The (100) surface of CaRuIrSi2 (I-4m2) (6.2 Å film) was studied in r2SCAN, where its mean distance to the nearest neighbour equals 2.503 Å, its distance between the film's outermost nuclei equals 4.301 Å and its shortest distance between two atoms equals 2.325 Å.
Within r2SCAN, orthorhombic ScNiAlO₄ (#74) (remark: not the ground state) is found to have a largest spin moment on one atom of 1.666 μB.
Within HSE06, NaFeH3 (P63/mmc) (remark: doubtful: the cell's symmetry or starting geometry may have kept it from a lower structure) is found to have a density of states within about 0.4 eV of the Fermi level of 0.186 states/eV per atom, a spin polarisation near the Fermi level of -44.19 % and a largest spin moment on one atom of 2.502 μB.
When TaIr3 (Pm-3m) is measured, a = 3.889 Å (diffraction). L12 TaIr₃ (#221) was studied in PBEsol, where its lattice constant a equals 3.883 Å.
ScTiSi (P4/nmm) was studied in r2SCAN, where its lattice constant a equals 3.887 Å, its lattice constant c equals 7.216 Å, its density equals 3.682 g/cm³, its mean distance to the nearest neighbour equals 2.732 Å and its mean distance from Si to its 9 nearest neighbours equals 2.767 Å.
A (100) thin film of HfAu₄Ga (~7 Å thick ({110} of the parent tetragonal lattice), outermost Au replaced by Pd) was studied in PBEsol, where its work function equals 4.45 eV.
A neutral Pb-on-Pd antisite in Cs2PbPdCl6 (Fm-3m) (40-atom cell, from the pure elements) was studied in HSE06 (remark: doubtful: it includes the strain energy of another functional's geometry), where its formation energy equals -1.90 eV.
monoclinic Na₂CaZn₂O₄ (#12) was studied in PBEsol+D3(BJ), where its computed widest gap near the Fermi level equals 1.849 eV and its computed gap between filled and empty levels equals 1.849 eV.